First-principles data

DFT-LDA run on (110) zinc-blende AlN surface, 13.8 Å film finished: electron affinity = 3.15 eV; vs lab value: AlN (P63mc): electron affinity = 1.9 eV
r2SCAN meta-GGA run on (100) Pd1 S1 Se1 surface (space group Pca21), 5.8 Å film finished: electron affinity = 4.73 eV
GGA-PBEsol run on (100) Cd1 Pb1 S2 surface (space group Pmn21), 3.9 Å film finished: electron affinity = 3.87 eV
PBE0@PBE run on (11-20) wurtzite AlAs surface (space group P63mc), 16.2 Å film finished: electron affinity = 3.24 eV; vs lab value: AlAs (F-43m): electron affinity = 3.56 eV
HSE06@PBE run on (11-20) alpha-GeTe surface, 10.4 Å film finished: electron affinity = 4.00 eV; vs lab value: GeTe (R3m): electron affinity = 4.2 eV (2e+20 carriers per cm³, from Al-Al2O3-GeTe junction, tunnelling)
GGA-PBEsol run on (100) As2 Ga1 In1 surface (space group Pmn21), 6.2 Å film finished: electron affinity = 4.58 eV
HSE06@PBE run on α-SnSe (space group Pnma), ultrathin sheet, 1 layer (remark: doubtful: the step to a band edge, which was taken from another method's bands, may not hold here) finished: electron affinity = 3.22 eV; vs lab value: SnSe (orthorhombic (GeS-type, Pnma)): electron affinity = 4.03 eV ((100) face, photoemission plus optical absorption)
MS2 run on Mg1 O1, (0001)-oriented film, about 11 Å thick finished: electron affinity = 2.06 eV
PBE+D3 run on TlAlPAs (space group P3m1), (11-20) surface, 10.3 Å film finished: electron affinity = 4.33 eV
HSE06@PBE run on (10-10) wurtzite BP surface, 11.1 Å film finished: electron affinity = 4.10 eV
r2SCAN meta-GGA run on (110) Cd1 O1 surface (space group F-43m), 10.8 Å film finished: electron affinity = 5.25 eV
rev-vdW-DF2 run on Bi3 S2 Sb1 Te4 (space group Cm), ultrathin sheet, 1 layer (remark: doubtful) finished: electron affinity = 4.57 eV
GGA-PBEsol run on (11-20) Cd2 S1 Se1 surface (space group R3m), 6.3 Å film finished: electron affinity = 4.14 eV
GGA-PBEsol run on (100) Ge3 Si2 Sn1 surface (space group I-4m2), 4.1 Å film, hydrogen-capped finished: electron affinity = 3.29 eV
GGA-PBE run on As1 In1, (110)-oriented film, about 13 Å thick finished: electron affinity = 4.36 eV
GGA-PBE run on (100) In2 S1 Se1 surface (space group Pmn21), 6.1 Å film finished: electron affinity = 4.61 eV
HSE06@PBE run on Sr1 Te1, (001)-oriented film, about 13 Å thick finished: electron affinity = 2.32 eV
GGA-PBEsol run on (100) Hf1 O4 Ti1 surface (space group I-4m2), 7.8 Å film finished: electron affinity = 3.80 eV
DFT-LDA run on HfSiSe (space group P4/nmm), (100) surface, 7.2 Å film finished: electron affinity = 4.81 eV
rev-vdW-DF2 run on P1 S3 Zn1 (space group C2/m), ultrathin sheet, 2 layers finished: electron affinity = 3.91 eV
PBEsol+D3(BJ) run on 4H-CdI2 (space group P63mc), ultrathin sheet, 2 layers finished: electron affinity = 4.02 eV
HSE03 run on Hf2 S2 Se1 Te1, ultrathin sheet finished: electron affinity = 4.76 eV
GGA-PBE run on (11-20) Al1 B2 Ga1 N4 surface (space group P3m1), 5.8 Å film finished: electron affinity = 3.07 eV
rev-vdW-DF2 run on (110) Se1 Zn1 surface, 17.9 Å film finished: electron affinity = 4.26 eV; vs lab value: electron affinity = 4.12 eV ((110) face, photoemission ionisation energy minus band gap)